When hexagonal SnTa₄C₂As in P6̄m2 is calculated with LDA, the volume is 14.5 Å³/atom.
We ran r²SCAN on orthorhombic IrSiGe in Pmn2₁ and found that its volume is 16.3 Å³/atom.
When MoPt2-type Pt₂V is calculated with HSE06, the volume is 14.2 Å³/atom. In experiments on it, the volume is 14.39 Å³/atom (diffraction).
We ran HSE06 on orthorhombic AgRu₂W in Ama2 and found that its volume is 14.5 Å³/atom.
When tetragonal AlCu₆Mo in P4/mmm is calculated with HISS, the volume is 12.7 Å³/atom.
We ran r²SCAN on SrAlF6 in Fm-3m and found that its volume is 18.6 Å³/atom.
When Au5Si in P-62m is calculated with SOGGA11, the volume is 17.2 Å³/atom.
We ran SG4 on ZrNb2C in Cmmm and found that its volume is 15.9 Å³/atom.
When Cu2Ga4As2SeS3 in C2 is calculated with r²SCAN, the volume is 20.5 Å³/atom.
We ran r²SCAN on BaSrCu2P2 in P-3m1 and found that its volume is 22.0 Å³/atom.
When tetragonal Mg₄Na₂Cs₂SbAs₃ in I4mm is calculated with PBEsol, the volume is 29.8 Å³/atom.
When tetragonal WTi₂ in I4/mmm (+1.5% (001) biaxial strain) is calculated with SevenNet-0 (machine-learned potential), the volume is 16.3 Å³/atom.